- C14H14N4S6 (space group P-1): HSE06+D3(BJ) E_f -0.02 eV per atom
- WSSe (space group P3m1), -0.75% (0001) biaxial strain: rev-vdW-DF2 strain-induced change in total energy 1.851 meV per atom, average in-plane stress (σ_xx + σ_yy)/2 (tensile > 0) -1.964 GPa
- V₄FeZn (space group P4/mmm): MACE-MPA-0 (machine-learned potential) elastic stiffness constant C44 76.83 GPa, ν_H 0.350, longitudinal sound velocity v_l (polycrystalline) 6.296 km/s, transverse acoustic velocity v_T in polycrystalline form 3.025 km/s, Debye temperature from elastic wave velocities 425.9 K
- CaAu4In2Sn (space group R-3m): r2SCAN DOS within ~0.2 eV of E_F 0.343 states/eV per atom
- HfCoGe₂ (space group P4/nmm): SevenNet-0 (machine-learned potential) (remark: without LO-TO splitting) ω_max(Γ) 233 1/cm
- CaN6 (space group Fddd), -3.6% biaxial strain in the (100) plane, other dimensions held: r2SCAN m_e* 0.82 m_0
- AlSeF (space group P1̄): r²SCAN+D3(BJ) Voigt–Reuss–Hill shear modulus 13.94 GPa, VRH Young's modulus 35.92 GPa, ν_H 0.288
- Al3Ga4N4P3 (space group Imm2): r²SCAN+rVV10 volume per atom 14.5 Å³ per atom
- In₂AlGa₂P₄As (space group Cm), uniaxially strained by -2.4% along [100]: HSE06 longest In bond length in the first coordination shell 2.600 Å, average lateral strain 0.565 %
- AgAlP₂SeS₅ (space group P1): PET-MAD-S 1.6+D3(BJ) (machine-learned potential) bulk modulus B_0 34 GPa
- MgCdZn₂O₄ (space group I4̄2m): r2SCAN volume per atom 12.8 Å³ per atom
- FePdAl₂ (space group P4/mmm): PBEsol E_f -0.67 eV per atom
- WMoS₂Se₂ (space group P6̄m2): r²SCAN+D3(BJ) hole effective mass (harmonic mean over directions) 0.765 m_0
- AgIn2AsS2 (space group I-4m2): HSE06 m_e* 0.10 m_0
- PbGe₆Se₃Te₄ (space group R3m): optB88-vdW (remark: doubtful: it includes the strain energy of another functional's geometry) E_f -0.20 eV per atom
- Rh₄NiCu (space group P3m1), uniaxially strained by -2.4% along [0001]: vdW-DF-cx DOS within ~0.2 eV of E_F 1.516 states/eV per atom, spin polarization near the Fermi level -2.37 %, maximum spin magnetic moment on a single atom 0.677 Bohr magnetons
- LiMgLa₂Co₂Si₄ (space group C222): HSEsol (remark: doubtful) DOS within ~0.2 eV of E_F 0.231 states/eV per atom, spin polarization near the Fermi level -4.78 %
- La₃Au₂Sn₄ (space group C2/m): r2SCAN E_f -0.86 eV per atom
- Ga₆Al₂Se₅S₃ (space group P3m1), at 1 GPa: SOGGA computed direct gap E_g,dir 1.362 eV
- BaRu2Ge2 (space group Fddd), at 1.5 GPa: PBEsol DOS within ~0.2 eV of E_F 0.286 states/eV per atom
- Sb (space group Imma): r²SCAN+D3(BJ) volume per atom 30.0 Å³ per atom [measured: Sb (R-3m): volume = 30.14 Å³/atom (diffraction)]
- CaIrCoSi2 (space group C2): PBEsol computed E_g 0.00 eV
- CoSn2 (space group I4/mcm): optB88-vdW DOS within ~0.2 eV of E_F 0.584 states/eV per atom
- Ti₃MoAl₂ (space group Cmmm), in the unit cell of Ti₃MoGa₂: r²SCAN+SOC DOS within ~0.2 eV of E_F 0.404 states/eV per atom